Simulation summary

- Mg4ZnO5 (R-3m): GGA-PBEsol computed minimum direct band gap 3.379 eV
- SbNbO4 (Pnna, #52): SevenNet-l3i5 (machine-learned potential) V/N 14.5 Å³ per atom [lab value: SbNbO4 (Pna21): volume 13.47 Å³/atom (diffraction)]
- CdS (P3121): PET-OMAD-S (machine-learned potential) formation energy from the elements -0.55 eV atom⁻¹ [lab value: CdS (P63mc): formation enthalpy -0.7711 eV/atom (powder, 298 K, oxide melt drop solution calorimetry)]
- Na2MnO2F (C2/m, #12): PBE+U net magnetization 0.00 μB/atom
- Mg2TiGeO6 (R3, #146): GGA-PBEsol unit-cell edge length a 5.017 Å, c-axis lattice parameter 13.76 Å, ρ 4.403 g/cm3, mean nearest-neighbour distance 1.903 Å
- HfTiSe4 (I41/amd): GGA-PBE directionally averaged hole effective mass (harmonic mean) 0.864 m0
- ordered Mg0.5Cd0.5Te (R3m, #160): PBE+D3(BJ) electron effective mass m* 0.15 m0
- B3PAsSb (P3m1, #156): GGA-PBE directionally averaged hole effective mass (harmonic mean) 0.255 m0
- SrSnBi2 (I4/mmm), +0.8% uniaxial strain along [110]: PET-OMAD-S (machine-learned potential) energy relative to the unstrained structure 0.278 meV/atom, applied uniaxial stress (σ > 0 for tension) 0.371 GPa
- AlZrTaC3 (C2/c, #15): PW91 formation energy from the elements -0.41 eV atom⁻¹
- ordered PbHf0.5Ti0.5O3 (Imm2, #44): LAK formation energy from the elements -2.81 eV atom⁻¹
- ordered Cs0.5Li0.5PbCl3 (P4/mmm, #123), under an applied pressure of 1.5 GPa: GGA-PBEsol computed band gap E_g 1.94 eV
- PtNiCu2Al4 (Pmmm): PET-OMat-S (machine-learned potential) (remark: without LO-TO splitting) ω_max(Γ) 369 1/cm
- Ta4WN5 (P-6m2), +1% uniaxial strain along [0001]: r²SCAN V/N 10.8 Å³ per atom
- L12 FeNi3 (Pm-3m, #221): GGA-PBEsol formation energy from the elements -0.08 eV atom⁻¹
- BeCd4Se2Te3 (Cm), +2% uniaxial strain along [001]: GGA-PBEsol energy relative to the unstrained structure 1.144 meV/atom, applied uniaxial stress (σ > 0 for tension) 0.679 GPa